{"formula": "WTe2 (tungsten ditelluride)", "case": "2D form, +1% biaxial strain in its plane", "xc": "Stillinger-Weber (force field)", "remark": "without LO-TO splitting", "highest Γ-point phonon frequency [1/cm]": 264}
{"formula": "Ga3PSb2", "sg": "Imm2", "case": "-3.6% biaxial strain in the (010) plane, other dimensions held", "xc": "PBEsol", "remark": "without LO-TO splitting", "highest Γ-point phonon frequency [1/cm]": 377}
{"formula": "rock-salt YSb", "sg": "Fm-3m", "xc": "PET-OMat-S (machine-learned potential)", "remark": "without LO-TO splitting", "highest Γ-point phonon frequency [1/cm]": 152}
{"formula": "beta-NiMn", "case": "at 10 GPa", "xc": "PBE", "remark": "without LO-TO splitting", "highest Γ-point phonon frequency [1/cm]": 270}
{"formula": "Pb2ZnCl6", "sg": "I4/mmm", "xc": "PET-OMAD-S (machine-learned potential)", "remark": "without LO-TO splitting", "highest Γ-point phonon frequency [1/cm]": 293}
{"formula": "w-BN", "sg": "P63mc", "xc": "PBEsol", "remark": "without LO-TO splitting", "highest Γ-point phonon frequency [1/cm]": 1116, "measured": "BN (hexagonal, AA' stacking, P63/mmc): highest zone-centre phonon = 1366 cm⁻¹ (Raman spectroscopy)"}
{"formula": "Al2O3", "sg": "R3m", "case": "-2.4% uniaxial strain along [0001]", "xc": "PET-MAD-S 1.6+D3(BJ) (machine-learned potential)", "remark": "without LO-TO splitting", "highest Γ-point phonon frequency [1/cm]": 859, "measured": "unstrained Al2O3 (corundum, R-3c): highest zone-centre phonon = 751 cm⁻¹ (ceramic, Raman backscattering)"}
{"formula": "BNbC2", "sg": "P6_3mc, no. 186", "xc": "PET-OMat-S (machine-learned potential)", "remark": "without LO-TO splitting", "highest Γ-point phonon frequency [1/cm]": 808}